Calculated properties

Q: What does PBEsol+D3(BJ) give for ZnSnO2 (P4/nmm)?
A: The theoretical E_g (direct) is 1.434 eV.

Q: What does DFT (PBE) give for tetragonal GeO4Zr (P-4m2, no. 115)?
A: The theoretical E_g (direct) is 0.979 eV.

Task: estimate the rev-vdW-DF2 result for 2H-WTe2 (P63/mmc) (+2.4% biaxial strain in the (0001) plane).
Answer: theoretical E_g (direct) 0.786 eV

Task: estimate the r2SCAN+D3(BJ) result for Al2PSb (P-4m2) (+2.4% shear strain between [110] and [001]).
Answer: theoretical E_g (direct) 0.952 eV

Task: estimate the DFT-LDA result for monoclinic PtS4Ti (P2/m, no. 10).
Answer: theoretical E_g (direct) 0.269 eV

In experiments on W0.5Mo0.5Se2 (alloy, P63/mmc), the smallest direct gap is 1.56 eV (optical absorption at room temperature).
Task: estimate the HSE06+D3(BJ)-ATM result for orthorhombic ordered W0.5Mo0.5Se2 (Pmmn, no. 59).
Answer: theoretical E_g (direct) 1.598 eV

Task: estimate the GLLB-SC result for In3AlP2As2 (Cm) (+4.5% biaxial strain in the (100) plane).
Answer: theoretical E_g (direct) 0.816 eV

Q: What does HSE06@PBE give for monoclinic ordered Ge0.5Si0.5O2 (P2_1, no. 4)?
A: The theoretical E_g (direct) is 6.227 eV.

Q: What does GW (G₀W₀@PBE) give for tetragonal GaLiP2Sr (I-4m2, no. 119) (+1% axial strain in the [110] direction)?
A: The theoretical E_g (direct) is 1.389 eV.

Measurements on O2Ti (I41/amd) find a smallest direct gap of 3.5 eV (anatase).
Q: What does DFT (PBEsol) give for anatase (O2Ti)?
A: The theoretical E_g (direct) is 2.414 eV.

Q: What does GLLB-SC give for monoclinic ordered Mg0.25Cd0.5Zn0.25Te (Cm, no. 8)?
A: The theoretical E_g (direct) is 1.888 eV.

Task: estimate the HSE06 hybrid DFT result for SnSi2O6 (C222) (on the lattice of GeSi2O6).
Answer: theoretical E_g (direct) 5.139 eV

Q: What does PBE0 give for monoclinic O10Ta3V (Pm, no. 6) (ε_biax = +2% in the (001) plane)?
A: The theoretical E_g (direct) is 3.707 eV.

Q: What does HSE06@PBE give for HfSn3O8 (Cmmm) (-1% biaxial strain in the (001) plane)?
A: The theoretical E_g (direct) is 3.424 eV.

Q: What does HSE06 hybrid DFT give for trigonal ClPZr (P3m1, no. 156) (ε_biax = +2.4% in the (0001) plane)?
A: The theoretical E_g (direct) is 2.635 eV.

Task: estimate the DFT (PBE) result for orthorhombic C3Ge2Si3 (Cmm2, no. 35) (biaxially strained by +1.5% in the (001) plane, cell otherwise fixed) (remark: doubtful: the gap is so narrow that the bands may be crossed or inverted).
Answer: theoretical E_g (direct) 0.058 eV